First-principles data

PBEsol run on SiGeO4 (space group I-4) finished: calculated minimum direct band gap = 4.695 eV
TASK run on K2Au2TiSe4 (space group C222) finished: average electron effective mass = 0.88 mₑ
HSE06 run on BiScS (space group P4/nmm) finished: calculated E_gap = 0.00 eV
r2SCAN run on AgInTeSe (space group Pc), P1 order with 50% unlike pairs finished: energy difference ΔE with respect to the I212121 ordered configuration = 5.488 meV atom⁻¹
PET-OMat-S (machine-learned potential) run on AlNi4Nd2Si3 (space group P-4m2) finished: ΔEf = -0.77 eV per atom
PBEsol+DMFT run on Pt7Rh (space group Fm-3m), at the lattice parameters of RhLi7 finished: largest screened d-shell local moment in the paramagnetic phase = 0.275 μB, maximum equal-time d-shell moment = 1.300 μB, QP mass enhancement = 1.055
r2SCAN run on Ni4Co3Fe2 (space group C2/m) finished: magnetic moment = 1.55 μB per atom
r2SCAN run on K3NaAu2Sb2 (space group Pm) finished: average electron effective mass = 0.30 mₑ
SCAN run on TaNbC2 (space group P-6m2), at 5 GPa finished: electronic density of states near the Fermi level (within about 0.2 eV) = 0.347 states/eV per atom, ⟨vF⟩ = 4.837 10⁵ m/s
r2SCAN+rVV10 run on VCa2O4 (space group Pbam), nonmagnetic calculation (remark: doubtful: it includes the strain energy of another functional's geometry) finished: ΔE with respect to the FM-initialized state = 616.0 meV per V atom
EAM (force field) run on TiCoAgAl (space group I-4m2) finished: volume per atom = 15.7 Å^3/atom
SevenNet-0 (machine-learned potential) run on Mn2Ru4SiGe (space group P4/mmm) finished: lowest zone-center optical phonon frequency (negative if imaginary) = 63.95 cm-1
HSE06+D3 run on POF (space group P2_1), +3.6% strain applied along the [001] axis (remark: doubtful: the cell may not be fully relaxed) finished: calculated E_gap = 5.43 eV
PBEsol run on Ag2CdGeTe3Se (space group Cm) finished: Voigt–Reuss–Hill shear modulus = 14.37 GPa, Hill-averaged Young's modulus = 39.11 GPa, Poisson's ratio from the Hill-averaged bulk and shear moduli = 0.361, aggregate compressional wave velocity VP = 3.311 km s⁻¹, S-wave velocity of the polycrystalline material = 1.545 km s⁻¹, Debye temperature from elastic wave velocities = 167.2 K
SevenNet-l3i5 (machine-learned potential) run on Cs2CaSnO4 (space group P-1), P2/m order finished: volume per atom = 18.1 Å^3/atom
PBEsol run on GaAlZn2Au4La2 (space group C222), applied [100]–[010] shear of +3.6% finished: calculated E_gap = 0.00 eV
PBEsol run on ZnGaF5 (space group Immm), +3% uniaxial strain along [100] finished: average electron effective mass = 0.42 mₑ
PBE0 run on SnZrHfS3Se3 (space group Cm) finished: calculated E_gap = 1.70 eV
PBEsol run on Ga5InFe2Y8 (space group I4/mmm) finished: volume per atom = 21.6 Å^3/atom
PBEsol run on ZrHfSbP (space group P-6m2), at the lattice parameters of HfZrAsP finished: electronic density of states near the Fermi level (within about 0.2 eV) = 0.205 states/eV per atom, Voigt–Reuss–Hill shear modulus = 91.17 GPa, Hill-averaged Young's modulus = 234.7 GPa, c11 = 250.4 GPa, c12 = 130.5 GPa, c13 = 154.8 GPa
r2SCAN0 run on C9H8BrNO (space group P-1) finished: calculated minimum direct band gap = 5.027 eV
HSE06 run on SrO (space group P63/mmc) finished: unit cell dimension a = 3.553 Å, c lattice constant = 6.207 Å, theoretical density = 5.072 g cm⁻³, average nearest-neighbor distance = 2.572 Å, shortest Sr–neighbor distance in the first coordination shell = 2.572 Å, maximum first-shell Sr–neighbour separation r_max = 2.572 Å [observed: SrO (rock-salt, Fm-3m): density 5.1 g/cm³]
r2SCAN run on Ni4Pd2Co (space group R3m) finished: calculated E_gap = 0.00 eV
HSE06 run on PtNi2Ge4 (space group R-3m), +2.4% biaxial strain in the (0001) plane finished: volume per atom = 15.7 Å^3/atom
r2SCAN run on Ga5In3As8 (space group R3m) finished: volume per atom = 24.9 Å^3/atom
r2SCAN+D3(BJ) run on C7H3BrN4 (space group P2_1), at 1.5 GPa finished: hole conductivity effective mass (directional harmonic mean) = 1.373 mₑ
rev-vdW-DF2 run on WO2 (space group C2/c) finished: ΔEf = -1.96 eV per atom [observed: WO2 (P21/c): formation enthalpy -589.6 kJ/mol (298 K, Kubaschewski thermochemical tables)]
PET-MAD-S 1.6 (machine-learned potential) run on Ga3InAs3Sb (space group P3m1), at the lattice parameters of InGa3P3Sb finished: bulk elastic modulus = 84 GPa
SevenNet-l3i5 (machine-learned potential) run on BaIrAlO6 (space group P-31c) finished: volume per atom = 14.7 Å^3/atom
PBEsol run on Hf2Ni4ZnGa (space group P312) finished: ΔEf = -0.54 eV per atom
PBEsol run on cadmium(II) fluoride (CdF2) (space group Pnma), under biaxial strain of +1% in the (010) plane finished: energy relative to the unstrained structure = 1.032 meV atom⁻¹, average of the two in-plane principal stresses (tension taken as positive) = 1.398 GPa
HSE06+D3 run on CClN (space group R3m) finished: calculated minimum direct band gap = 7.687 eV, hole conductivity effective mass (directional harmonic mean) = 1.997 mₑ